ordered Mo0.5W0.5FePt2 (P4/mmm), superlattice period 1 + 1; PBEsol; volume: 14 Å³/atom
Al2ZnCu4Mn (P4/mmm); PET-OMat-S (machine-learned potential); energy of formation: -0.1 eV/atom
PtNiNb2 (Pmm2), superlattice period 3 + 3; PET-OMat-S (machine-learned potential); volume: 16 Å³/atom
AlNiCo2 (Fm-3m); PBEsol; density of states within about 0.4 eV of the Fermi level: 1.110 states/eV per atom; spin polarisation near the Fermi level: -56.40 %; largest spin moment on one atom: 0.977 μB
GeScBiS2Te2 (Imm2), superlattice period 1 + 1; r²SCAN; energy of formation: -0.7 eV/atom
Fe3Co (Pmmn); HSE12; density of states within about 0.4 eV of the Fermi level: 0.322 states/eV per atom; spin polarisation near the Fermi level: -42.00 %; largest spin moment on one atom: 2.989 μB
GaCoFeMn (I-4m2), superlattice period 3 + 3; PET-OMat-S (machine-learned potential); shear modulus (Hill average): 79.99 GPa; Young's modulus (Hill average): 203.4 GPa; Poisson's ratio (Hill average): 0.272; longitudinal speed of sound in a polycrystal: 5.487 km/s; transverse speed of sound in a polycrystal: 3.072 km/s; elastic Debye temperature: 448.1 K
Ba2TaNbO6 (P4/mmm), 1 + 1 superlattice; MACE-MPA-0 (machine-learned potential); volume: 14 Å³/atom
AlB2 (P6/mmm); HSE06; density of states within about 0.4 eV of the Fermi level: 0.106 states/eV per atom
Cu2Au (Cmcm); r²SCAN; density of states within about 0.4 eV of the Fermi level: 0.273 states/eV per atom
V5Pd (P4/mmm); LDA (remark: doubtful: it includes the strain energy of another functional's geometry); energy of formation: -0.1 eV/atom
InBiP2 (R3m); PBEsol; energy of formation: 0.1 eV/atom
Cu6InSn (P4/nmm), 2 + 2 superlattice; HSE06; bulk modulus: 108 GPa
CuNaClI (P3m1); evGW0@PBEsol; calculated band gap: 3.1 eV
ordered Ba0.5Sr0.5NiS3 (P-3m1), superlattice period 2 + 2; PBEsol+DMFT; largest lasting moment of a d shell in the paramagnet: 0.048 μB; largest instantaneous moment of a d shell: 1.102 μB
Ta2LuYS8 (P2/m), superlattice period 2 + 2; r2SCAN+D3(BJ); energy of formation: -1.6 eV/atom
cubic TiCaO3 (Pm-3m); PBEsol (remark: doubtful: two programs disagree under PBEsol); extinction coefficient at 193 nm: 1.108
CrFeIr6 (P4/mmm), 1 + 1 superlattice; HSE06; calculated band gap: 0.0 eV
GaCo2Nb (Fm-3m); WC; net moment: 0.5 μB/atom; vs experimental value: saturation moment per atom 0.3475 μB
Pb2MgCaP4 (I-4), superlattice period 1 + 1; PET-OMAD-S+D3(BJ) (machine-learned potential); elastic Debye temperature: 159.9 K
In2Cu2Au2NiCo (Pmmm), superlattice period 2 + 2; r²SCAN (remark: not the ground state); density: 11.94 g/cm³
Sn2Fe2La (I4/mmm); BEEF-vdW; density of states within about 0.4 eV of the Fermi level: 0.884 states/eV per atom; spin polarisation near the Fermi level: -41.08 %; largest spin moment on one atom: 2.651 μB
InSn (P4/nmm), 2 + 2 superlattice; r2SCAN-L; calculated band gap: 0.0 eV; vs experimental value: InSn (phase not stated): band gap 0 eV (a metal, no gap)
Al2Cu4NbTi (P4/mmm), superlattice period 2 + 2; MACE-MPA-0 (machine-learned potential); energy of formation: -0.2 eV/atom